Simulation summary

formula & space group & system & experiment & theory & remark & result \\
\hline
LiNaRu2S6 & C2, #5 & - & - & DFT (r2SCAN) & - & cell volume per atom 18.6 Å³ per atom \\
La3Ni2S6 & I4/mmm, #139 & - & - & AM05 & doubtful: it includes the strain energy of another functional's geometry & ΔHf -1.47 eV atom⁻¹ \\
AlN4Sc2Y & P4mm, #99 & - & - & DFT (r2SCAN) & - & ΔHf -1.77 eV atom⁻¹ \\
Co2MnZn3 & Cmmm, #65 & +1% (001) biaxial strain, out-of-plane dimension fixed & - & DFT (r2SCAN) & - & magnetization M 1.05 μB/atom \\
Ca3SiO & Pnma & at 1.5 GPa & Ca3SiO (Pnma) at ambient pressure: band gap 0.87 eV (powder, diffuse reflectance) & hybrid DFT (HSE06) & - & theoretical minimum direct band gap 0.599 eV \\
FeMn5 & Cm, #8 & - & - & DFT (r2SCAN) & - & unit-cell parameter a 8.972 Å; cell parameter along the b axis 2.449 Å; unit-cell edge length c 5.812 Å; crystal density 8.878 g/cm^3; mean nearest-neighbour (NN) spacing 2.401 Å; conventional unit cell angle β 104.5 degrees \\
CuGaSiSe4 & Ama2 & - & - & DFT (LDA) & doubtful: it includes the strain energy of another functional's geometry & ΔHf -0.35 eV atom⁻¹ \\
Cr4Ir4Mn & Imm2, #44 & - & - & DFT-PBEsol & not the ground state & electronic density of states near the Fermi level (within about 0.2 eV) 1.180 states/eV per atom; degree of spin polarisation around EF -5.07 %; largest local spin magnetic moment μ_spin 1.711 Bohr magnetons \\
C7H3F2As & P21/m & - & - & rVV10 & - & ΔHf -0.16 eV atom⁻¹ \\
Ag2LiSe2Tl & P-3m1, #164 & - & - & DFT-PBEsol & without LO-TO splitting & top zone-centre optical mode 211 cm^-1 \\
AsCs2F6Rb & Fm-3m, #225 & -1.2% isotropic strain within the (110) plane & - & MACE-MPA-0 (machine-learned potential) & - & cell volume per atom 21.8 Å³ per atom \\
Mo3Ir4Co & Cmm2 & - & - & DFT-PBEsol & - & wavenumber of the lowest-lying optical phonon at the Brillouin zone centre (negative if imaginary) 91.03 cm^-1 \\
MgO8Pd4 & R-3m, #166 & +2.4% shear deformation between [11-20] and [1-100] & - & DFT (LDA) & - & theoretical VBM–CBM gap 0.00 eV \\
BaSb3 & P2_1/c, #14 & -3.6% isotropic strain within the (001) plane & - & B1WC & - & theoretical VBM–CBM gap 1.10 eV \\
LiZrIrSi & F-43m & - & - & DFT (r2SCAN) & - & theoretical VBM–CBM gap 1.69 eV \\
CLu6N2 & C2/m, #12 & - & - & HISS & - & cell volume per atom 19.3 Å³ per atom \\
CeCs2I6 & Fm-3m, #225 & - & - & DFT-PBEsol & - & ΔHf -1.57 eV atom⁻¹ \\
Cs2RbSbF6 & I4/m & - & - & PET-OMat-S (machine-learned potential) & without LO-TO splitting & top zone-centre optical mode 417 cm^-1 \\
Sb2Se & C2/m & - & - & MACE-MPA-0 (machine-learned potential) & doubtful: it relaxed to a cell whose proportions differ from the given one's by over 8% & ΔHf -0.05 eV atom⁻¹ \\
Al4BaO7 & C2/c, #15 & uniaxial strain ∥ [001]: +3.6% & - & DFT (r2SCAN) & - & strain energy 8.938 meV/atom; σ (uniaxial, tension positive) 5.974 GPa \\
SbScV & I4/mmm, #139 & - & - & MS0 & - & cell volume per atom 19.4 Å³ per atom \\
AgCo2SbTe4 & I-42m & - & - & SevenNet-l3i5 (machine-learned potential) & without LO-TO splitting & top zone-centre optical mode 202 cm^-1 \\
Hf12Te3S & P1 & +3.6% biaxial strain in the (001) plane, other dimensions held & - & hybrid DFT (HSE06) & - & electronic density of states near the Fermi level (within about 0.4 eV) 0.483 states/eV per atom \\
Ag2CdSiTe4 & Aem2 & - & - & DFT (LDA) & doubtful: it includes the strain energy of another functional's geometry & total energy with respect to the I-42m-ordered phase 58.80 meV/atom \\
Ag2Al3Cu & P4/mmm, #123 & - & - & vdW-DF3-opt1 & - & theoretical VBM–CBM gap 0.00 eV \\
Ba2MnO8P2 & C2/m, #12 & +0.8% isotropic strain within the (001) plane & - & DFT-PBEsol & - & effective mass of electrons 1.85 m₀ \\
In2O7Si2 & Fd-3m, #227 & pressure: 5 GPa & In2O7Si2 (C2/m) at ambient pressure: volume 11.89 Å³/atom (300 K, diffraction) & DFT (r2SCAN) & - & cell volume per atom 9.4 Å³ per atom \\
Ba6MoO12W & R-3, #148 & -1% isotropic strain within the (10-10) plane & - & DFT-PBEsol & doubtful & directional harmonic mean hole mass ⟨1/mh*⟩⁻¹ 3.673 m₀ \\
Pb2Zn2SeTe3 & P-4m2 & at 6 GPa & - & DFT (r2SCAN) & - & theoretical VBM–CBM gap 0.00 eV \\
PtSi2Ti & Pmmm, #47 & uniaxial strain ∥ [010]: -1% & - & LAK & - & cell volume per atom 14.3 Å³ per atom \\
In3Pt2 & P-3m1, #164 & uniaxial strain ∥ [11-20]: -1% & - & DFT (r2SCAN) & - & cell volume per atom 20.1 Å³ per atom \\
AuCu2S2 & I4/mmm, #139 & same cell size and shape as AuAg2S2 & - & vdW-DF & - & electronic density of states near the Fermi level (within about 0.2 eV) 0.330 states/eV per atom \\